Ca3La3Pb2 (space group R-3m), 2 + 2 superlattice
functional: r2SCAN meta-GGA
density of states within about 0.4 eV of the Fermi energy: 0.764 states/eV per atom

GaBIn2P4 (space group P-4m2, tetragonal), 1 + 1 superlattice
functional: HSE06@PBE
theoretical band gap: 1.14 eV

Ba4BiSb (space group P4/mmm, tetragonal), 2 + 2 superlattice
functional: WC
bulk modulus K: 29 GPa

Mn3InC (space group Pm-3m)
functional: DFT (PBEsol)
lattice parameter a: 3.860 Å
density ρ: 8.422 g/cm3
mean nearest-neighbor separation: 2.090 Å
mean nearest-neighbour (NN) distance of indium for a coordination number of 12: 2.729 Å
measured: a = 3.997 Å (room-temperature powder XRD)

Ga3AlP2As2 (space group Cm)
functional: PET-OMat-S (machine-learned potential)
ΔHf: -0.41 eV atom⁻¹

Cs2Cd2Br3Cl3 (space group R-3m, rhombohedral), 2 + 2 superlattice
functional: r2SCAN meta-GGA
density ρ: 4.401 g/cm3
mean nearest-neighbor separation: 2.906 Å
lattice parameter a: 7.646 Å
c: 37.41 Å
mean nearest-neighbour (NN) distance of chlorine for a coordination number of 2: 2.648 Å
mean nearest-neighbour (NN) distance of bromine for a coordination number of 2: 2.759 Å

HfZrGeSiO8 (space group P2, monoclinic), 2 + 2 superlattice
functional: MACE-MPA-0 (machine-learned potential)
G_Hill: 90.93 GPa
E_Hill: 239.4 GPa
Voigt-Reuss-Hill Poisson ratio ν_VRH: 0.316
polycrystalline longitudinal elastic wave velocity vl: 7.150 km s⁻¹
isotropic aggregate VS: 3.706 km s⁻¹
elastic Debye temperature θD: 565.5 K

InTe, sheet, two layers, turned 180°, Te over Te
functional: r2SCAN+D3(BJ)
ionization energy: 5.44 eV

GaAlAsP (space group Pc, monoclinic), 2 + 2 superlattice
functional: HSE06 hybrid DFT
theoretical band gap: 2.04 eV

Au2Ni2Pd2InGe (space group P3m1, trigonal), 1 + 1 superlattice
functional: WC
remark: doubtful
density of states within about 0.4 eV of the Fermi energy: 0.781 states/eV per atom

NbSSe, sheet, two layers, parallel, Se over Nb
functional: PBE+D3(BJ)
density of states within about 0.2 eV of the Fermi energy: 0.874 states/eV per atom
interlayer binding energy Eb of the two sheets: 0.542 J/m2

HfTiSi2 (space group Pmc21), 3 + 3 superlattice
functional: DFT (PBE)
density of states within about 0.4 eV of the Fermi energy: 0.359 states/eV per atom